Computed values

Task: estimate the PBEsol result for S2SeTeZn4 (space group Pm, #6) (remark: doubtful).
Answer: ε∞ (isotropic average) 7.139 and n_avg (long-wavelength limit, mean over directions) 2.672

Task: estimate the HISS result for AlP2 (space group P6/mmm).
Answer: mean carrier speed at the Fermi energy 14.34 10⁵ m/s

Task: estimate the rVV10 result for Ge2BiNbO6 (space group R3) (remark: without LO-TO splitting).
Answer: top zone-centre optical mode 658 cm⁻¹

Q: What does PBEsol give for CaAc2O4 (calcium actinium oxide) (space group I4/mmm, #139)?
A: The computed bandgap energy is 2.45 eV.

Q: What does BLYP give for 1T-palladium diselenide (at 20 gigapascals)?
A: The average volume per atom is 17.9 Å^3/atom.
As measured, PdSe2 (Pbca) at ambient pressure has a volume of 21.20 Å³/atom (diffraction).

Q: What does HSE06 give for yttrium niobate (space group C2/m, #12) (remark: doubtful: two programs disagree under PBEsol)?
A: The d_min(Nb–any atom) is 1.799 Å.

Task: estimate the HSE06 result for Na3MnH6 (space group R-3) (-2.4% biaxial strain in the (11-20) plane).
Answer: computed bandgap energy 2.43 eV

Task: estimate the r²SCAN result for GeHf2N (space group P6_3/mmc, #194).
Answer: average volume per atom 15.2 Å^3/atom

Task: estimate the PBEsol result for Ti4PtLi (space group P4/mmm).
Answer: electronic DOS in a window of about ±0.2 eV centered on the Fermi energy 0.557 states/eV per atom

Task: estimate the r²SCAN result for B3N2P (space group C222) (at 3 GPa).
Answer: average volume per atom 7.7 Å^3/atom

Task: estimate the MACE-MPA-0 (machine-learned potential) result for the Sc-Ru-Zn-Ga compound Sc2Ru4ZnGa (space group P4/mmm, #123).
Answer: average volume per atom 15.2 Å^3/atom

Q: What does PBEsol give for AlB2N2P (space group I-4m2, #119) (remark: doubtful)?
A: The ε∞ (isotropic average) is 7.509 and the n_avg (long-wavelength limit, mean over directions) is 2.740.